Q: What does LDA give for orthorhombic Pt<sub>2</sub>HfCa [Amm2, No. 38]?
A: The volume is 19.0 Å³/atom.

Q: What does r2SCAN give for B1 NaI?
A: The volume is 33.5 Å³/atom.
Experiment gives it a volume of 33.90 Å³/atom (diffraction).